Calculated properties

RPA@r2SCAN run on intermetallic Pt3Al [Pm-3m, #221] finished: ΔEf = -0.70 eV/atom [lab value: Pt3Al (P4/mbm): formation enthalpy -280 kJ/mol (quoted from the de Boer 1988 and Pretorius 1991 compilations)]
DFT (PBEsol) run on intermetallic Y4Co4InGa [C2/m, #12] finished: ΔEf = -0.37 eV/atom
r2SCAN meta-GGA run on Lu4Se3O4 [Amm2, #38] finished: ΔEf = -3.04 eV/atom
r2SCAN meta-GGA run on Sr3Ca3GeS8 [R-3m] finished: ΔEf = -1.98 eV/atom
DFT (PBEsol) run on CdAs2 [I4122] finished: ΔEf = -0.04 eV/atom [lab value: formation enthalpy -17.5 kJ/mol (tetragonal, 298 K)]
rVV10 run on zirconium tin selenide (ZrSn3Se8) [P2/m, #10] finished: ΔEf = -0.53 eV/atom
DFT (PBEsol) run on LaRu2GeP [I4mm, #107] finished: ΔEf = -0.93 eV/atom
TM run on HfZrTaNb5S12 [P1, #1] finished: ΔEf = -1.21 eV/atom
RPA@r2SCAN run on hafnium tantalum fluoride (HfTaF6) [Fm-3m, #225] (remark: doubtful: a missing or small moment may come from starting with too little spin, or none) finished: ΔEf = -2.84 eV/atom
DFT-LDA run on HfGe [Fm-3m] finished: ΔEf = -0.70 eV/atom
DFT (PBEsol) run on CdSnPAs [Cc, #9] finished: ΔEf = -0.09 eV/atom
DFT (PBEsol) run on Zr6InAl [Pm-3] finished: ΔEf = -0.27 eV/atom